Calculated properties

We ran DFT (r2SCAN) on Sr4Zn2TaSbO10F2 (Cm) and found that its volume is 13.0 Å³/atom.

When monoclinic Si₂O₃Te (P2₁) is calculated with r2SCAN+rVV10, the volume is 18.4 Å³/atom.

Measurements on YAsO4 (I41/amd) find a volume of 12.40 Å³/atom (diffraction). When YAsO4 (Cmcm) is calculated with DFT (r2SCAN), the volume is 14.5 Å³/atom.

We ran r2SCAN+rVV10 on cubic Cs₂AgScF₆ (Fm3̄m) and found that its volume is 17.7 Å³/atom.

When tetragonal W₄CuSi₇ (P4mm) is calculated with DFT (r2SCAN), the volume is 13.5 Å³/atom.

We ran DFT (r2SCAN) on tetragonal Zr₃Os₂Hg₂ (P4/mmm) and found that its volume is 19.5 Å³/atom.

We ran DFT (r2SCAN) on rhombohedral Ca₇Ta₈O₂₇ (R3m) and found that its volume is 13.5 Å³/atom.

When Zr₃InC₂ MAX phase is calculated with DFT (r2SCAN), the volume is 16.6 Å³/atom.

We ran r2SCAN+rVV10 on MgCd3Te4 (Amm2) and found that its volume is 34.3 Å³/atom.

We ran DFT (r2SCAN) on rhombohedral Ti₉O₂N₈ (R3̄m) and found that its volume is 9.9 Å³/atom.

When monoclinic Ba₇GdZr₂Ti₆O₂₃N (Cm) is calculated with DFT (r2SCAN), the volume is 13.5 Å³/atom.

When HfVO3 (R-3) is calculated with r2SCAN+U, the volume is 11.8 Å³/atom.